Simulation summary

γ′-Fe4N (Pm-3m)
functional: HSE06+D3
atomic volume: 10.8 Å³/atom
observed: Fe4N (P-43m): volume = 10.89 Å³/atom (diffraction)